DFT results

Q: What does rVV10 give for WMoSe2Te2 in P-6m2 (+1.5% uniaxial strain along [1-100])?
A: The lowest optical phonon frequency at Γ (imaginary shown as negative) is 21.18 cm-1.

Q: What does r2SCAN meta-GGA give for Zr2TiVSi4 in Pmm2 (at 3 GPa)?
A: The near-Fermi-level density of states (DOS, window half-width ≈ 0.2 eV) is 0.466 states/eV per atom.

Task: estimate the MEAM (force field) result for Ni1 Pd1 in R-3m ((0001) in-plane biaxial strain of -0.75%).
Answer: strain energy per atom 1.638 meV per atom and mean in-plane stress σ_∥ (positive = tensile) -2.718 GPa

Q: What does DFT (PBEsol) give for KNa2AsO4 in I-42m (on the lattice of KAg2AsO4)?
A: The electron effective mass m* is 0.44 m0.

Q: What does SevenNet-l3i5 (machine-learned potential) give for Hf1 O6 Pb2 Zr1 in Cm?
A: The volume per atom is 15.0 Å³ per atom.

Q: What does GFN1-xTB (tight binding) give for ordered Ga0.5Al0.5P in P-4m2?
A: The stiffness matrix element C44 is 46.06 GPa.

Q: What does GFN1-xTB (tight binding) give for fluorite-type CoSi2 (remark: without LO-TO splitting)?
A: The top zone-centre optical mode is 336 cm-1.

Q: What does SevenNet-0+D3(BJ) (machine-learned potential) give for B2 N1 P1 in Pmm2 (remark: doubtful: it relaxed to a cell whose proportions differ from the given one's by over 8%)?
A: The volume per atom is 12.6 Å³ per atom.

Q: What does r2SCAN meta-GGA give for reidite (ZrSiO4) in I41/a?
A: The hole effective mass m_h* harmonically averaged over directions is 1.508 m0.

Q: What does DFT-LDA give for Ir1 Mo1 O4 in Cmmm (remark: not the ground state)?
A: The net magnetic moment μ is 0.00 μB per atom.

Task: estimate the DFT (PBEsol) result for a nanosheet of Nb1 Te2.
Answer: average distance from each atom to its closest neighbor 2.786 angstrom, thickness t measured between outermost atomic centres 3.691 angstrom, cell length a 3.615 angstrom and avg. NN distance at the Te site (3 neighbors) 2.786 angstrom

Q: What does PET-MAD-S 1.6 (machine-learned potential) give for C2 Ge1 Pb3 in I-4m2?
A: The volume per atom is 21.5 Å³ per atom.

Task: estimate the DFT-LDA result for Co1 Cu1 in P-6m2 ((10-10) in-plane biaxial strain of +1.5%).
Answer: theoretical bandgap energy 0.00 eV

Q: What does DFT (PBEsol) give for Fe1 Mn1 O6 Sr2 in P4/mmm ((001) in-plane biaxial strain of +1.5%)?
A: The largest single-site spin moment (m_max) is 2.816 μB, the strain energy per atom is 4.646 meV per atom and the mean in-plane stress σ_∥ (positive = tensile) is 4.770 GPa.

Task: estimate the r2SCAN meta-GGA result for Al8 Co3 Cu3 Pt2 in Pmm2.
Answer: near-Fermi-level density of states (DOS, window half-width ≈ 0.4 eV) 0.291 states/eV per atom, spin polarization near the Fermi level 1.76 % and largest single-site spin moment (m_max) 0.887 μB

Q: What does DFT-LDA give for SnSiO4 in C2221 (remark: doubtful: it includes the strain energy of another functional's geometry)?
A: The ΔE_f is -2.27 eV/atom.

Task: estimate the GW (G₀W₀@LDA) result for ordered Cs0.5Li1.5S in P-3m1 ((0001) in-plane biaxial strain of -2%).
Answer: theoretical direct gap E_g,dir 4.651 eV

Task: estimate the DFT (PBEsol) result for antiperovskite Sc3InN in Pm-3m (-3% biaxial strain in the (001) plane).
Answer: volume per atom 16.5 Å³ per atom
Measurements on unstrained Sc3InN (Pm-3m) find a volume of 17.60 Å³/atom (diffraction).

Task: estimate the r2SCAN meta-GGA result for Ca2 Nb1 O6 Ti1 in P4/mmm.
Answer: ΔE_f -3.24 eV/atom

Task: estimate the DFT (PBEsol) result for O2 Zr1 in C2/m (remark: without LO-TO splitting).
Answer: top zone-centre optical mode 809 cm-1
In experiments on O2 Zr1 (monoclinic, P21/c), the highest zone-centre phonon is 757 cm⁻¹ (highest Raman-active mode, Raman spectroscopy).

Task: estimate the DFT (PBE) result for R8 Si ((0001) in-plane biaxial strain of -2%).
Answer: volume per atom 17.7 Å³ per atom
When unstrained Si (Fd-3m) is measured, the volume is 20.02 Å³/atom (298 K, diffraction).

Task: estimate the DFT (PBEsol) result for C4 Mo3 Ta1 in Pm-3m (at the lattice parameters of TaV3C4).
Answer: bulk modulus 524 GPa

Q: What does r2SCAN meta-GGA give for Br1 Cd1 In1 S2 in C2/m?
A: The electron effective mass m* is 0.48 m0.

Task: estimate the PBE0@PBE result for a nanosheet of S3 Sb2.
Answer: E_vac − E_VBM 6.00 eV